compound  symmetry  case  theory  remark  result  experiment
chalcopyrite LiInTe$_{2}$  #122  temperature: 300, mass of: In, mass: 7.0  Boltzmann equation in r2SCAN+rVV10, with In's mass set to 7  -  wave-like tunneling fraction of the lattice thermal conductivity at 300 K from the Boltzmann transport equation in r2SCAN with the mass of one element altered 1.92 %; 4-phonon to total scattering rate ratio τ$_{4ph}$⁻¹/τ$_{tot}$⁻¹ for heat-carrying modes with one element's mass rescaled (phonon BTE, r2SCAN, 300 K) 20.6 %; phonon mean free path at 50% cumulative lattice thermal conductivity at 300 K (BTE, r2SCAN, one element's mass changed) 104.4 nm; BTE-calculated LTC along the a axis at 300 K using r2SCAN with one element assigned a different mass 4.88 W/m-K; κ$_{l}$,b (300 K, BTE, r2SCAN, mass substitution on one element) 4.88 W/m-K; phonon thermal conductivity in the c direction at 300 K from the BTE with r2SCAN force constants and one element assigned a different mass 6.43 W/m-K  -
LaAgO$_{2}$  #166  -  HSE06  -  BTE-calculated a-axis lattice thermal conductivity κ$_{L}$ at T = 300 K at the HSE06 level 11.92 W/m-K; b-axis lattice thermal conductivity at 300 K (HSE06, phonon BTE) 11.92 W/m-K; lattice thermal cond. κ$_{latt}$ ∥ c (T = 300 K, HSE06, Boltzmann eq.) 18.24 W/m-K; Λ at κ$_{cum}$/κ$_{L}$ = 0.5 (HSE06 phonon BTE, 300 K) 120.2 nm; average lattice thermal conductivity without isotope scattering at 300 K from the Boltzmann transport equation using HSE06 14.18 W/m-K; relative weight of the four-phonon channel in the scattering of phonons that carry heat, from HSE06-based Boltzmann transport at 300 K 10.5 %  -
CuInSnSe$_{4}$  #82  -  r2SCAN, quasi-harmonic to first order  -  r2SCAN-calculated average linear thermal expansivity at T = 300 K 10.6 ×10⁻⁶ K⁻¹; r²SCAN mean coefficient of linear thermal expansion (CLTE) between 300 and 1000 K 10.9 ×10⁻⁶ K⁻¹; r2SCAN Grüneisen parameter γ at 300 K 0.71; constant-volume thermal pressure coefficient at 300 K from the r2SCAN functional 1.03 MPa/K  -
gamma-MgH$_{2}$  #60  -  DD-r2SCANH  -  theoretical bandgap energy 6.01 eV  -
δ′-Ti$_{2}$N  #141  -  r2SCAN  -  magnetization M 0.00 μ_B/atom  -
CuMg2InSe4  Pmn21  -  HSE06  -  theoretical bandgap energy 1.89 eV  -
Ag2CuPTe4  I-4  -  HSEsol  -  theoretical direct gap E$_{g}$^dir 0.67 eV; theoretical band-gap energy (incl. SOC) 0.45 eV; mass density 6.14 g/cm^3; formation energy ΔE$_{cp}$ relative to the most competing phases 56 meV per atom  -
Cu2ZnGeTe2S2  P1  temperature: 300, bands: hse06, carriers: electrons, doping: 19  AMSET without the carriers' screening of phonons (r2SCAN's bands fitted to HSE06's, with spin-orbit coupling)  -  S (AMSET, n$_{e}$ = 10¹⁹ cm⁻³, T = 300 K) -236 uV/K; AMSET power factor at 300 K and optimal electron doping 17.1 μW/(cm K²); (S²σ)_max along the best-performing axis (n-type, T = 300 K, AMSET) 19.2 μW/(cm K²); n-type power factor anisotropy at 300 K (AMSET, best-axis peak over worst-axis value at the same doping) 1.3; peak n-type ZT at 300 K with an assumed lattice thermal conductivity 0.42  -
InSnTe  #166  temperature: 300  HSE06+D3  -  lattice contribution to the thermal conductivity at 300 K, maximum over all directions (Boltzmann transport, HSE06) 6.34 W/m-K; average lattice thermal conductivity without isotope scattering at 300 K from the Boltzmann transport equation using HSE06 4.87 W/m-K; relative weight of the four-phonon channel in the scattering of phonons that carry heat, from HSE06-based Boltzmann transport at 300 K 14.5 %; Λ at κ$_{cum}$/κ$_{L}$ = 0.5 (HSE06 phonon BTE, 300 K) 67.7 nm; BTE-calculated a-axis lattice thermal conductivity κ$_{L}$ at T = 300 K at the HSE06 level 6.34 W/m-K; b-axis lattice thermal conductivity at 300 K (HSE06, phonon BTE) 6.34 W/m-K  -
Y$_{5}$W$_{2}$O$_{12}$  #12  -  r2SCAN+U  -  mass density 6.63 g/cm^3; formation energy ΔE$_{cp}$ relative to the most competing phases 26 meV per atom  -
RbZnBr3  Cmc21  -  HSE06  -  theoretical direct gap E$_{g}$^dir 4.81 eV; theoretical band-gap energy (incl. SOC) 4.68 eV  -
Ta5N6  P63/mcm  -  r2SCAN  -  cell volume per atom 11.0 Å3/atom  volume 10.92 Å³/atom (diffraction)
BiIrO$_{4}$  #15  -  r2SCAN  -  magnetization M 0.00 μ_B/atom  -
Al$_{2}$Te$_{4}$O$_{11}$  #14  -  HSE06, of the electrons alone, at long wavelengths  -  double refraction 0.043; optical index n 1.908  -
ZrTi$_{2}$Ga$_{4}$  #139  -  r2SCAN  -  clean-limit λ$_{L}$ (r2SCAN, SOC-corrected where applicable) 60 nm; clean-limit coherence length (r2SCAN, with any SOC correction) 677 nm; λ$_{ep}$⟨(ħω)²⟩ in r²SCAN, including any correction for spin–orbit coupling 180 meV²; ω$_{ln}$ 15.9 meV  -
TaRu$_{2}$Zn  #225  -  r2SCAN  -  formation energy per atom -0.40 eV per atom  -
ScNi  #221  -  PBEsol  -  mass density 5.66 g/cm^3; formation energy ΔE$_{cp}$ relative to the most competing phases -48 meV per atom; Fermi-level density of states 0.67 per eV per atom  -
Ca2NdNbO6  Pc  temperature: 300  HSE06  -  lattice contribution to the thermal conductivity at 300 K, maximum over all directions (Boltzmann transport, HSE06) 1.61 W/m-K; average lattice thermal conductivity without isotope scattering at 300 K from the Boltzmann transport equation using HSE06 1.52 W/m-K; relative weight of the four-phonon channel in the scattering of phonons that carry heat, from HSE06-based Boltzmann transport at 300 K 23.0 %; Λ at κ$_{cum}$/κ$_{L}$ = 0.5 (HSE06 phonon BTE, 300 K) 12.3 nm; BTE-calculated a-axis lattice thermal conductivity κ$_{L}$ at T = 300 K at the HSE06 level 1.51 W/m-K; b-axis lattice thermal conductivity at 300 K (HSE06, phonon BTE) 1.46 W/m-K  -
Cu$_{2}$InS$_{3}$  #9  -  r2SCAN  -  shear modulus 25 GPa; elastic modulus (E) 68 GPa  -
SrCaZn  P4/nmm  -  r2SCAN  -  magnetization M 0.00 μ_B/atom  -
MgHf$_{3}$N$_{4}$  #221  -  r2SCAN, from the optical spectrum  -  Drude plasma energy ħω_p 6.70 eV  -
β-Mn-type Mo$_{3}$Co$_{2}$N  -  -  r2SCAN  -  avg. imaginary dielectric constant from band-to-band transitions (800–2500 nm) 62.8; ⟨σ$_{abs}$⟩/V over the 700–1350 nm band for a small sphere in H₂O 3.03 μm² per μm³; ⟨σ$_{abs}$⟩/V over the 400–700 nm band for a small sphere in H₂O 9.1 μm² per μm³  -
HfO$_{2}$  #29  -  r2SCAN+rVV10  -  formation energy per atom -3.85 eV per atom  HfO2 (phase not stated): formation enthalpy -1118 kJ/mol
CdSiN2  Pna21  -  r2SCAN  -  formation energy per atom -0.73 eV per atom  -
Mg2InAsN4  Pmn21  -  r2SCAN  -  κ$_{L}$ along the highest-κ direction at 300 K (r2SCAN, BTE) 40.34 W/m-K  -
NiCuAl  Cmcm  -  r2SCAN  -  bandwidth of hyperbolic dispersion 0.00 eV; chroma in the L*a*b* color space 23; CIE 1976 lightness (L*) 79.2; a* 2; b* color value (+ yellow, − blue) 23; smallest eigenvalue of the plasma frequency tensor 5.00 eV  -
SrCa(O$_{2}$)$_{2}$  #12  -  r2SCANh  without LO-TO splitting  top zone-centre optical mode 954 cm^-1  -
Mn$_{3}$Co$_{8}$Si$_{5}$  #221  (110) slab  r2SCAN  -  surface energy per unit area 2.22 J m⁻²  -
Cu2ZnGeTeS3  P1  (010) surface  r2SCAN+rVV10  -  surface energy per unit area 0.59 J m⁻²  -
Tl$_{6}$IO$_{12}$  #148  -  r2SCAN, intrinsic part, bands filled at 300 K  -  SHC for spin along the spin-current direction (r2SCAN) 3 ħ/e S/cm; spin Hall conductivity σ$_{SH}$ from the r2SCAN meta-GGA 1 ħ/e S/cm  -
Sr2ScSbO6  P21/c  temperature: 300, mass of: Sr, mass: 40.1  Boltzmann equation in r2SCAN, with Sr's mass set to 40.1  -  average lattice thermal conductivity at 300 K (BTE, r2SCAN) with the atomic mass of one element changed 4.26 W/m-K; maximum directional κ$_{L}$ at 300 K from the r2SCAN phonon Boltzmann transport equation with one element's mass modified 4.54 W/m-K; κ$_{lat}$ along the lowest-conductivity axis (T = 300 K, BTE, r²SCAN, mass of one atomic species changed) 3.97 W/m-K; ratio of maximum to minimum directional lattice thermal conductivity at 300 K from the Boltzmann transport equation with r2SCAN and an altered atomic mass for one element 1.14; isotopically pure average lattice thermal conductivity at 300 K (r2SCAN, BTE, one element's mass changed) 4.26 W/m-K; mean fractional linewidth ⟨Γ/ω⟩ at T = 300 K from the phonon BTE (r2SCAN, one element assigned a different mass) 2.27 %  -
Ti2Rh6B  Fm-3m  -  r2SCAN  -  r2SCAN electron-phonon resistivity at 300 K in the lowest-resistivity direction, including any SOC correction 17.63 μΩ cm  -